Computed values

[PBEsol] tetragonal Ba3Ti2Te6 [I4/mmm]: aggregate shear-wave velocity V_S = 1.551 km/s, Debye characteristic temperature from elastic data = 159.1 K
[optB88-vdW] orthorhombic ScAg [Cmcm]: E_f = -0.26 eV per atom [measured: ScAg (Pm-3m): formation enthalpy -52.5 kJ/mol]
[PBEsol] In4SbP3 [Cm]: isotropic aggregate V_P = 4.301 km/s, aggregate shear-wave velocity V_S = 2.312 km/s, Debye characteristic temperature from elastic data = 254.6 K
[PBEsol] tetragonal CsAgI2 [P4/nmm]: E_f = -1.04 eV per atom
[WC] cubic Mg2Si (dimagnesium silicide) [Fm-3m], -1.2% uniaxial strain along [001] (remark: without LO-TO splitting): ω_max(Γ) = 283 cm⁻¹ [measured: unstrained Mg2Si (Fm-3m): highest zone-centre phonon 267 cm⁻¹ (at 300 K)]
[r2SCAN] orthorhombic TiNb2Al9 [Fmmm], at 7.5 GPa: N(E) within ~0.4 eV of E_F = 0.257 states/eV per atom
[r2SCAN] monoclinic LaHS2 [P2_1/m]: low-frequency dielectric constant = 11.1
[r2SCAN] tetragonal Cu2CaSiSe4 [I-42m]: electron effective mass m* = 0.18 mₑ